Computed values

- KCl2(010) surface in C2/m, no. 12, 6.5 Å film: GGA-PBEsol E_vac − E_VBM 5.43 eV
- K2HgTe2(010) surface in C2/m, no. 12, 14.1 Å film: GGA-PBEsol E_vac − E_VBM 4.75 eV
- AgMnO4(010) surface in P21/c, no. 14, 12.5 Å film: HSE E_vac − E_VBM 7.38 eV
- PbSnTe2 in Amm2, sheet, 2 layers: r2SCAN+rVV10 (remark: doubtful) E_vac − E_VBM 3.87 eV
- InAl3As3Sb in Cm, (010) surface, 6.3 Å film: HISS E_vac − E_VBM 5.84 eV
- B2S2O9 in C2, no. 5, two-dimensional crystal, 2 layers: LDA E_vac − E_VBM 9.29 eV
- Na3Sr3Sb2Bi, (10-10) film, about 14 Å thick (on the ordered crystal's own axes): vdW-DF3-opt1 E_vac − E_VBM 3.02 eV
- Mg4MnSTe4(100) surface in I-4, no. 82, 19.7 Å film: HSE E_vac − E_VBM 5.68 eV
- CaAlSiN3(100) surface in P21, no. 4, 4.9 Å film: r²SCAN E_vac − E_VBM 3.43 eV
- MgAl2Se4 in R-3m, sheet, 1 layer: HSE06+D3 E_vac − E_VBM 5.49 eV
- GeSe in R-3m, sheet, 4 layers: HSE E_vac − E_VBM 4.54 eV [measured: GeSe (orthorhombic (GeS-type, Pnma)): ionisation energy 5.47 eV (photoemission)]
- AgCuAl2Se4(100) surface in I-42m, no. 121, 5.6 Å film: MS0 E_vac − E_VBM 5.71 eV